DFT results

When Ca2Co3O8 (R-3m) is calculated with DFT-r2SCAN, the ρ is 4.41 g/cc and the cohesion energy is 4.98 eV per atom.

We ran DFT-r2SCAN on SrCaLa (P-3m1) and found that its ρ is 3.25 g/cc and its cohesion energy is 2.54 eV per atom.

We ran r2SCAN+U on MnFeF5 (Ima2) and found that its computed smallest direct band-gap energy E_g,dir is 1.43 eV.

When MgMnCl4 (P2/c) is calculated with r2SCAN+U+rVV10, the heat of formation is -1.89 eV per atom.

We ran DFT-PBE on LuTaRu2 (Fm-3m) and found that its net magnetic moment μ is 0.00 μB per atom.

When ScBN2 (I-42d) is calculated with TASK, the computed smallest vertical gap minus fundamental gap at the TASK level is 0.03 eV.

We ran DFT-r2SCAN on Ni6AuZnN2 (Fm-3m) and found that its ρ is 10.00 g/cc, its energy relative to competing phases is 4 meV/atom, its cohesion energy is 4.34 eV per atom and its N(E_F) is 0.82 per eV per atom.

When Cs2PtBrCl4 (P4/mmm) is calculated with HSEsol, the ρ is 4.14 g/cc.

We ran r2SCAN+rVV10 on Rb4BiBr3 (I4_1/acd) and found that its net magnetic moment μ is 0.00 μB per atom.

When Li3Ni4PtGa2 (R-3m) is calculated with DFT-r2SCAN, the ρ is 8.55 g/cc, the cohesion energy is 3.83 eV per atom and the N(E_F) is 0.33 per eV per atom.

When Ca2CrReO6 (R-3) is calculated with r2SCAN+rVV10, the heat of formation is -2.64 eV per atom.

We ran DFT-PBE on Sm2ZrN3 (C2/m) and found that its G is 123 GPa and its Young's modulus is 300 GPa.

When Pt3Sn2Bi2 (P6_3/mmc) is calculated with DFT-r2SCAN, the volume per atom is 24.5 Å³/atom.

When CsH (cesium hydride) (Cmcm) is calculated with DFT-r2SCAN, the net magnetic moment μ is 0.00 μB per atom.

We ran DFT-r2SCAN on Hf5Rh2In4 (Pbam) and found that its volume per atom is 20.1 Å³/atom. As measured, it has a volume of 19.88 Å³/atom (diffraction).

When PbFCl-type calcium fluorobromide is calculated with rev-vdW-DF2, the computed smallest direct band-gap energy E_g,dir is 5.11 eV.

We ran DFT-HSE06 on CsSbSe2 (C2/c) and found that its computed smallest direct band-gap energy E_g,dir is 2.22 eV.

We ran rev-vdW-DF2 on SCl4 (sulfur tetrachloride) (P3m1) and found that its net magnetic moment μ is 0.00 μB per atom.

We ran DFT-PBE on CeFeGe3 (I4mm) and found that its heat of formation is -0.51 eV per atom.

When NaCaScF6 (P-3) is calculated with DFT-r2SCAN, the net magnetic moment μ is 0.00 μB per atom.

When BaAcScHfO6 (I-4) is calculated with DFT-r2SCAN, the volume per atom is 14.2 Å³/atom.

We ran HSE06+D3 on PbPdO2 (lead palladium oxide) (Imma) and found that its heat of formation is -0.81 eV per atom.

When Y4P3 (R-3m) is calculated with r2SCANh, the ρ is 4.24 g/cc.

We ran DFT-r2SCAN on AlTiTaO6 (P2) and found that its bulk modulus B is 228 GPa.

When Cs2SiF6 (cesium hexafluorosilicate) (Fm-3m) is calculated with DFT-HSE06, the computed smallest direct band-gap energy E_g,dir is 9.07 eV, the ρ is 3.69 g/cc and the energy relative to competing phases is -78 meV/atom.

We ran DFT-HSE06 on LaZnNS (Cmc2_1) and found that its volume per atom is 17.6 Å³/atom.

We ran DFT-r2SCAN on NaLiMgSn (F-43m) and found that its heat of formation is -0.33 eV per atom.

We ran HSE06+D3 on LaHfO2N (lanthanum hafnium oxynitride) (P2_12_12_1) and found that its volume per atom is 13.5 Å³/atom.

When CsCrBr3 (cesium chromium tribromide) (Cmcm) is calculated with r2SCAN+rVV10, the ρ is 4.53 g/cc, the energy relative to competing phases is 12 meV/atom and the cohesion energy is 3.25 eV per atom.

When KDy2NiO5 (Pnma) is calculated with DFT-r2SCAN (remark: 4f levels left out), the computed smallest direct band-gap energy E_g,dir is 0.99 eV.

When Ag2LaLuS4 (P2_1) is calculated with DFT-r2SCAN, the bulk modulus B is 45 GPa.

When Be2SiON2 (I-4m2) (compare: mixture) is calculated with BEEF-vdW against the same mixture, the E(compound) − E(competing-phase mixture) in BEEF-vdW is 26 meV/atom.